crystal	symmetry	system	functional	volume [Å³ per atom]	expt.
LiAgGeO2	I-4	-	DFT-r2SCAN	15.1	-
Sc2TiSi	I-4	-	DFT-r2SCAN	19.9	-
TaSe	P21/m	-	r2SCAN+rVV10	20.4	-
VSe5	C2	-	r2SCAN+rVV10	24.6	-
TiNb2O3	P4/mmm	-	r2SCAN+U	12.1	-
MgGa2O2	P21/m	-	DFT-r2SCAN	13.3	-
PtSc2S4	P-1	-	r2SCAN+rVV10	20.3	-
GeSb2Se5	P21/m	no spin	r2SCAN+rVV10	28.3	-
BPF6	P1	-	r2SCAN+rVV10	14.0	-
W5Si	P4/mmm	-	DFT-r2SCAN	15.3	-
PtSnO4	I41md	no spin	r2SCAN+rVV10	11.4	-
KSrNbMoO6	Fddd	-	DFT-r2SCAN	12.7	-
P2O2Te	Cmce	-	r2SCAN+rVV10	19.5	-
FeO	P42/mmc	-	r2SCAN+U	12.2	FeO (R-3m): volume = 10.05 Å³/atom (10 K, diffraction)
SrTiO	P-1	no spin	DFT-r2SCAN	17.3	-
InW4O4	R-3m	-	DFT-r2SCAN	15.7	-